{"compound": "MgZnSi2O6", "space_group": "R3", "method": "PW91", "remark": "doubtful: it includes the strain energy of another functional's geometry", "formation energy from the elements [eV atom⁻¹]": -2.4}
{"compound": "NiFeMn", "space_group": "P3m1, no. 156", "system": "(11-20) surface, 6.1 Å thick", "method": "DFT (PBEsol)", "remark": "doubtful: a missing or small moment may come from starting with too little spin, or none", "mean NN distance [Å]": 2.283, "vertical distance between the film's topmost and bottommost nuclei [Å]": 4.721, "minimum interatomic distance [Å]": 2.232}
{"compound": "TaTiSi4", "space_group": "F222, no. 22", "system": "neutral point defect Si(Ta), pure-element reservoirs, 48-atom supercell", "method": "DFT (PBEsol)", "energy of formation [eV]": 4.4}
{"compound": "Ga4Al2As5N", "space_group": "Pm", "system": "neutral As-on-Ga antisite (site 1 of 4), 24-atom cell", "method": "r2SCAN meta-GGA", "average nearest-neighbor outward relaxation at the defect site [Å]": 0.089, "largest host-atom relaxation distance [Å]": 0.236}
{"compound": "CdP2SnS6", "space_group": "R-3, no. 148", "system": "atomically thin sheet, 1 ML", "method": "r2SCAN meta-GGA", "remark": "doubtful: it includes the strain energy of another functional's geometry", "cleavage energy E_cl [J/m2]": 0.0}
{"compound": "CuBe3O4", "space_group": "Amm2, no. 38", "method": "DFT (PBEsol)", "N(E) within ~0.4 eV of E_F [states/eV per atom]": 0.402, "max. atomic spin moment m_s [μB]": 0.000}
{"compound": "ZrWN2", "space_group": "P-6m2", "system": "(11-20) surface, 3.6 Å film", "method": "BLYP", "vacuum work function [eV]": 2.8}
{"compound": "SrCuP", "space_group": "P63/mmc", "system": "(11-20) surface, 8.3 Å film", "method": "DFT (PBE)", "ionization potential (IP) [eV]": 3.3}
{"compound": "NaBiSSe", "space_group": "Pmn21", "method": "SevenNet-0 (machine-learned potential)", "bulk modulus [GPa]": 34}
{"compound": "Al2CO", "space_group": "P-6m2", "system": "P substituting for C, 1 in 8", "method": "DFT (PBEsol)", "remark": "doubtful: the cell isn't fully relaxed", "total spin magnetic moment of the cell [μB]": 0.710, "max. atomic spin moment m_s [μB]": 0.046}
{"compound": "wurtzite gallium monophosphide", "space_group": "P63mc, no. 186", "system": "(11-20) surface, 15.3 Å thick", "method": "HSE06@PBE", "EA [eV]": 3.6, "experiment": "GaP (F-43m): electron affinity 4 eV (300 K)"}
{"compound": "Ga3In2As5", "space_group": "R3m, no. 160", "system": "(11-20) surface, 8.3 Å thick", "method": "DFT (PBEsol)", "calculated lowest direct bandgap [eV]": 1.057, "experiment": "Ga0.6In0.4As (alloy, F-43m): band gap 0.9 eV (polycrystal, direct, n-type, extrapolated to 0 K, optical absorption)"}
{"compound": "Rh2SrGe2", "space_group": "I4/mmm, no. 139", "system": "(101) surface, 3.9 Å thick", "method": "r2SCAN meta-GGA", "vacuum work function [eV]": 4.6}
{"compound": "SnZnCdO4", "space_group": "Pmma, no. 51", "system": "point defect Sb(Sn), 1-in-4 replacement", "method": "PBE+D3", "remark": "doubtful: it includes the strain energy of another functional's geometry", "substitution energy [eV]": 1.4}
{"compound": "cadmium(II) telluride", "system": "(110) surface, 11.7 Å thick", "method": "DFT-LDA", "calculated lowest direct bandgap [eV]": 1.085, "experiment": "bulk CdTe (zinc blende, F-43m): band gap 1.5 eV"}
{"compound": "Ni4WTi", "space_group": "C2/m, no. 12", "system": "(100) surface, 11.7 Å thick", "method": "WC", "remark": "doubtful: it includes the strain energy of another functional's geometry", "surface energy [J/m2]": 3.2}
{"compound": "W3MoS5Te3", "space_group": "Pm", "method": "GLLB-SC", "harmonic mean of the directional hole effective masses [m0]": 2.514}
{"compound": "SnGeS2TeSe", "system": "sheet", "method": "PBE+D3(BJ)", "vacuum work function [eV]": 5.0}
{"compound": "Sc2F3Br3", "space_group": "R3", "system": "sheet, 1 layer", "method": "DFT-LDA", "remark": "doubtful", "ionization potential (IP) [eV]": 6.6}
{"compound": "Zn4S3Se", "space_group": "Amm2", "method": "r²SCAN+D3(BJ)", "calculated largest gap near E_F [eV]": 2.362, "calculated energy separation between the highest filled and lowest empty states [eV]": 2.362}
{"compound": "Cd2MgSeTe2", "space_group": "P3m1, no. 156", "system": "(11-20) surface, 9.1 Å thick", "method": "DFT (PBE)", "ionization potential (IP) [eV]": 5.5}
{"compound": "delta-hafnium(III) nitride", "method": "DFT (PBE)", "V/N [Å3/atom]": 12, "experiment": "volume 11.53 Å³/atom (diffraction)"}
{"compound": "MoZr3C4", "space_group": "R-3m, no. 166", "method": "DFT-LDA", "remark": "doubtful: it includes the strain energy of another functional's geometry", "formation energy from the elements [eV atom⁻¹]": -0.7}
{"compound": "MoSSe", "system": "point defect Bi(Mo) (next to 4 S and 2 Se) in a sheet, 8.33% Bi doping", "method": "HSE06@PBE", "EA [eV]": 4.8}
{"compound": "Co6NbTa", "space_group": "P4/mmm, no. 123", "system": "point defect Ti(Ta), 1-in-4 replacement", "method": "DFT (PBEsol)", "lattice constant a [Å]": 5.059, "unit cell dimension c [Å]": 3.578, "⟨d⟩ from the doped site to its 12 NNs [Å]": 2.512, "change in cell volume per atom [%]": -0.649}
{"compound": "palladium ditelluride", "space_group": "Pa-3, no. 205", "method": "r2SCAN meta-GGA", "V/N [Å3/atom]": 25, "experiment": "PdTe2 (P-3m1): volume 23.90 Å³/atom (113 K, diffraction)"}
{"compound": "potassium hexafluorotitanate(IV)", "space_group": "P-3m1, no. 164", "system": "(10-10) surface, 14.8 Å thick", "method": "r2SCAN meta-GGA", "ionization potential (IP) [eV]": 7.8}
{"compound": "3C-carborundum", "space_group": "F-43m, no. 216", "system": "point defect As(C), 1-in-27 replacement", "method": "DFT (PBEsol)", "remark": "doubtful", "total spin magnetic moment of the cell [μB]": 0.234, "max. atomic spin moment m_s [μB]": 0.002}
{"compound": "rock-salt zirconium(III) nitride", "system": "neutral point defect H(i), 32-atom cell, Zr-rich growth conditions", "method": "DFT (PBE)", "remark": "doubtful: it includes the strain energy of another functional's geometry", "energy of formation [eV]": 1.6}
{"compound": "Mo3TiCN", "space_group": "Imm2, no. 44", "system": "(010) surface, 6.4 Å thick", "method": "DFT (PBE)", "calculated VBM–CBM gap [eV]": 0.0}
{"compound": "InAg", "space_group": "P-6m2, no. 187", "system": "(11-20) surface, 6.4 Å thick", "method": "DFT (PBEsol)", "remark": "doubtful", "N(E) within ~0.2 eV of E_F [states/eV per atom]": 0.352}
{"compound": "rhombohedral indium sesquioxide", "method": "PBE0@PBE", "calculated lowest direct bandgap [eV]": 3.114, "experiment": "In2O3 (bixbyite, Ia-3): band gap 2.9 eV (direct)"}